First-principles data

Q: What does r2SCAN give for Au3Sn2Ge3As6 (space group I-43m)?
A: The incompressibility is 72 GPa.

Q: What does r2SCAN give for the AgSe(11-23) surface (space group No. 166)?
A: The work function is 5.06 eV.

Task: estimate the r²SCAN+rVV10 result for NbAu<sub>2</sub>AgTe<sub>4</sub> (space group No. 111).
Answer: E<sub>form</sub> -0.25 eV/atom

Task: estimate the r2SCAN result for Mg4TiN4 (space group P-1).
Answer: E<sub>form</sub> -1.17 eV/atom

Q: What does r2SCAN give for Fe<sub>2</sub>Ge (space group No. 189)?
A: The maximum local moment m<sub>max</sub> is 2.65 μ_B, the volume magnetization μ<sub>0M</sub> is 1.38 T, the absolute DOS spin polarization at E<sub>F</sub> is 54 % and the E(lowest non-FM order) − E(FM) is 12 meV per magnetic atom.

Task: estimate the r²SCAN+U result for CrLaO4 (space group I41/amd, tetragonal).
Answer: incompressibility 114 GPa

Task: estimate the HSE06 result for V<sub>2</sub>Al<sub>3</sub>LiS<sub>8</sub> (space group No. 44).
Answer: calculated direct gap E<sub>g</sub>^dir 1.60 eV

Q: What does AMSET without the carriers' screening of phonons (r²SCAN's bands fitted to HSE06's, with spin-orbit coupling) give for 2H-molybdenum(IV) telluride?
A: The fraction of electron scattering due to polar phonons in the pure crystal at 600 K is 87 %, the n-type power factor anisotropy at 600 K (AMSET, best-axis peak over worst-axis value at the same doping) is 1.1, the AMSET-calculated best-axis power factor (PF) at 600 K, maximized over electron concentration is 117.2 μW/(cm K²), the n-type electrical conductivity from AMSET at a carrier density of 10¹⁹ cm⁻³ and T = 600 K is 183 S/cm and the μ<sub>n</sub> from AMSET at 600 K and 10¹⁹ electrons/cm³ is 114 cm²/(V s).

Q: What does r2SCAN give for Zr2MoTc3 (space group Cmcm)?
A: The E<sub>form</sub> is -0.31 eV/atom.

Task: estimate the r²SCAN+U result for WCrO<sub>5</sub> (space group No. 85).
Answer: shear modulus 41 GPa and Young's modulus 95 GPa

Measurements on FeSi2 (Cmce) find a thermal conductivity of 4 W/(m K) (β, 300 K, lattice part).
Q: What does Boltzmann equation in r²SCAN give for orthorhombic iron disilicide?
A: The ratio of coherence conductivity κ<sub>c</sub> to total lattice thermal conductivity κ<sub>L</sub> at 300 K (BTE with the r2SCAN functional) is 3.00 %, the κ<sub>L</sub> anisotropy (max/min) at 300 K from the r²SCAN phonon BTE is 1.02, the 300 K lattice thermal conductivity (LTC) in the lowest-κ direction from r2SCAN Boltzmann transport calculations is 26.59 W/m-K, the mean relative phonon linewidth at 300 K (BTE, r2SCAN) is 0.30 % and the orientation-averaged phonon thermal conductivity at 300 K from r²SCAN Boltzmann transport calculations is 26.91 W/m-K.

Task: estimate the r²SCAN+DMFT at 600 K with no U on the anions, paramagnetic, at long wavelengths result for Ni<sub>3</sub>SiO<sub>6</sub> (space group No. 146) (double counting: following, bands: r2scan, kelvin: 600, wavelength: 633).
Answer: zero-frequency electronic refractive index n(0) within DMFT 2.95

Task: estimate the r2SCAN result for Li4Zn2GaAl (space group P-4m2) (spin-orbit: if heavy).
Answer: r2SCAN resistivity of a square wire of width 8 nm at 300 K, including any spin-orbit correction 19.9 μΩ cm

Q: What does HSE06 give for Mg<sub>2</sub>NaBr<sub>5</sub> (space group No. 63)?
A: The calculated bandgap energy is 4.60 eV.

Q: What does r2SCAN give for TiTaNiAl5 (space group Pmm2)?
A: The net magnetization is 0.00 μ_B/atom.

Task: estimate the r²SCAN with the coupling to phonons result for Tm3Pt4 (space group R-3).
Answer: γ (r2SCAN) 6.82 mJ/(mol K²)

Task: estimate the perturbation theory (r²SCAN) result for chalcopyrite beryllium silicon nitride (temperature: 300, bands: hse06, carriers: holes, doping: 19).
Answer: optical dielectric constant (AMSET input) 4.3

Task: estimate the r2SCAN result for MoVTi<sub>3</sub>C<sub>5</sub> (space group No. 160).
Answer: r2SCAN electron-phonon resistivity at 300 K in the lowest-resistivity direction 47.33 μΩ cm, resistivity ratio of the least conductive to the most conductive direction at the r2SCAN level 1.91, electrical resistivity due to phonon scattering at 77 K, calculated with Ziman's formula and the r2SCAN functional 6.16 μΩ cm, r2SCAN phonon-limited TCR at 300 K 0.424 % per K, τ<sub>Drude</sub> (300 K, r2SCAN) 6.6 fs and plasma energy ħω_p (r2SCAN) 3.64 eV

Task: estimate the r2SCAN result for NiAs-type BeTe (space group P63/mmc).
Answer: median-to-maximum ratio of the plasma frequencies along the three principal axes 0.69, integrated solar absorptance A<sub>sol</sub> of an optically flat surface 57 %, luminous transmittance in daylight (200 nm film) 0.00 %, localised surface plasmon Q factor (−ε<sub>1</sub>/ε<sub>2</sub>) for 555 nm light 0.00, reflectance R at λ = 555 nm 55 % and polarization contrast in reflectance at 555 nm 12 points

Q: What does r2SCAN give for TiPb<sub>4</sub>Ge<sub>3</sub>O<sub>12</sub> (space group No. 160)?
A: The net magnetization is 0.00 μ_B/atom.

Task: estimate the r2SCAN result for Be<sub>15</sub>PbO<sub>16</sub> (space group No. 143).
Answer: D<sub>calc</sub> 3.93 g cm⁻³, decomposition energy ΔE<sub>d</sub> (compound minus competing phases) 88 meV atom⁻¹ and E<sub>coh</sub> per atom 6.07 eV/atom

Q: What does r²SCAN+rVV10 give for YCa<sub>2</sub>Sr<sub>6</sub>O<sub>9</sub> (space group No. 164)?
A: The calculated bandgap energy is 0.00 eV.

Q: What does r2SCAN give for the Ni<sub>8</sub>Co(411) surface (space group No. 139)?
A: The γ<sub>surf</sub> is 2.47 J m-2.

Q: What does r²SCAN+U give for CrYTeO<sub>6</sub> (space group No. 163)?
A: The E<sub>form</sub> is -2.41 eV/atom.

Task: estimate the r²SCAN+U result for V<sub>3</sub>Nb<sub>6</sub>O<sub>11</sub> (space group No. 164) (remark: the magnetic order is undecided).
Answer: maximum local moment m<sub>max</sub> 2.12 μ_B, volume magnetization μ<sub>0M</sub> 0.00 T, absolute DOS spin polarization at E<sub>F</sub> 0.00 % and E(lowest non-FM order) − E(FM) -34 meV per magnetic atom

Q: What does Boltzmann equation in PET-MAD, on a structure that the potential relaxed and DFT didn't, with Ag's mass set to 6.9 give for TaCu<sub>2</sub>AgSe<sub>4</sub> (space group No. 111) (temperature: 300, mass of: Ag, mass: 6.9)?
A: The average κ<sub>L</sub> at 300 K (MLIP, BTE, one element's mass modified) is 3.50 W/m-K, the largest eigenvalue of the κ<sub>l</sub> tensor at 300 K (Peierls–Boltzmann equation, machine-learned force field, mass of one species rescaled) is 4.00 W/m-K, the lattice thermal conductivity along the least conductive direction at 300 K (BTE, machine-learned potential, atomic mass of one element changed) is 2.50 W/m-K, the MLIP-BTE phonon thermal conductivity anisotropy factor (highest/lowest direction) at 300 K with one element's atomic mass modified is 1.60, the average isotopically pure lattice thermal conductivity at 300 K (BTE, machine-learning potential, atomic mass of one element changed) is 3.53 W/m-K and the mean relative phonon linewidth at 300 K (BTE, machine-learning potential, one element's mass changed) is 3.31 %.

Q: What does r2SCAN give for GdZn3P3 (space group P63/mmc) (remark: the magnetic order is undecided)?
A: The maximum local moment m<sub>max</sub> is 6.99 μ_B.

Experimentally, Mn2Sb2O7 (P3121) has a volume of 11.81 Å³/atom (diffraction).
Task: estimate the r²SCAN+U result for weberite manganese pyroantimonate.
Answer: cell volume per atom 11.9 A^3/atom

Task: estimate the r2SCAN result for BeSrSi (space group No. 194).
Answer: shear modulus 50 GPa and Young's modulus 117 GPa

Task: estimate the r2SCAN result for the (20-1) surface of monoclinic Dy2O3 (space group C2/m).
Answer: γ<sub>surf</sub> 0.95 J m-2

Task: estimate the r2SCAN result for Cu<sub>2</sub>Tl<sub>2</sub>SiTe<sub>4</sub> (space group No. 72).
Answer: cell volume per atom 28.7 A^3/atom

Task: estimate the r2SCAN result for Bi(IO<sub>3</sub>)(SO<sub>4</sub>) (bismuth iodate sulfate) (space group No. 14).
Answer: D<sub>calc</sub> 5.56 g cm⁻³, decomposition energy ΔE<sub>d</sub> (compound minus competing phases) 32 meV atom⁻¹ and E<sub>coh</sub> per atom 3.67 eV/atom